## TiTaWAl (P4mm)
PET-OMat-S (machine-learned potential) results
average volume per atom: 16.6 Å³ per atom

## RhNi2Zn3 (P4/mmm)
r²SCAN results
average volume per atom: 12.2 Å³ per atom

## In3P2Sb (I-4m2), P = 3 GPa
PBEsol results
average volume per atom: 26.9 Å³ per atom

## NiCN2 (P-6m2), P = 16 GPa
PBEsol results
average volume per atom: 8.2 Å³ per atom
measured: NiCN2 (P63/mmc) at ambient pressure: volume 9.98 Å³/atom (293 K, diffraction)

## SnBi4S7 (P-3m1)
LDA results
average volume per atom: 24.4 Å³ per atom

## Zn3CdO2SeS (P1)
SevenNet-0 (machine-learned potential) results
average volume per atom: 17.8 Å³ per atom

## Au3Zn2 (C2/m)
PBEsol results
average volume per atom: 15.7 Å³ per atom

## hcp Al, uniaxial strain ∥ [0001]: -0.8%
MS2 results
average volume per atom: 16.4 Å³ per atom
measured: unstrained Al (Fm-3m): volume 16.60 Å³/atom (diffraction)